Calculated properties

formula; symmetry; case; theory; remark; result; experimental value
CdI2-type SiS2; -; -1% uniaxial strain parallel to [11-20]; r2SCAN+D3(BJ); without LO-TO splitting; maximum zone-center phonon frequency (no LO-TO splitting) 584 cm-1; unstrained SiS2 (bulk chain structure of edge-sharing tetrahedra, Ibam): highest zone-centre phonon 630 cm⁻¹ (Raman)
Ta4Sr2Pb3Ba3O18; P-6, No. 174; -; GGA-PBEsol; -; "longitudinal wave velocity of the polycrystalline aggregate 3.993 km s⁻¹; vt (polycrystal) 1.778 km s⁻¹; ΘD (elastic) 236.9 K"; -
AlNiFeTa; F-43m, No. 216; using the TaFeIrAl cell parameters; LDA+SOC; -; "near-Fermi-level density of states (DOS, window half-width ≈ 0.2 eV) 1.047 states/eV per atom; maximum local spin moment 0.016 μ_B"; -
ZnLiCsTe2; I-4m2, No. 119; -; PET-OMat-S (machine-learned potential); -; minimum optical phonon frequency ω_min at the Γ point (imaginary modes negative) 44.55 cm-1; -
ordered Hf0.5Zr0.5SSe; Cm, No. 8; +2% uniaxial strain parallel to [010]; r2SCAN+D3(BJ); -; theoretical band gap 0.97 eV; -
HfCo2Ga; Fm-3m; -2% uniaxial strain along [111]; GGA-PBEsol; -; minimum optical phonon frequency ω_min at the Γ point (imaginary modes negative) 190.6 cm-1; -
GaSrB2S6; R-3, No. 148; -; HSE; -; cell volume per atom 21.5 Å3/atom; -
SnAuLa; P6_3mc, No. 186; under biaxial strain of +1% in the (0001) plane; r2SCAN+D3(BJ); doubtful: the average over energy may be far from the value at the Fermi level itself, and can even change the other way; near-Fermi-level density of states (DOS, window half-width ≈ 0.2 eV) 0.208 states/eV per atom; -
Mg3BN3; P4/mmm; -; HSE; -; average electron effective mass 0.32 m_0; -
InSi2; R-3m, No. 166; -; HSE; -; theoretical band gap 0.00 eV; -
SnTl2Te; I-42d, No. 122; -; PBEsol+D3; -; theoretical band gap 0.00 eV; -
Nb5Si; Cmmm, No. 65; -; vdW-DF3-opt1; -; formation enthalpy -0.19 eV/atom; -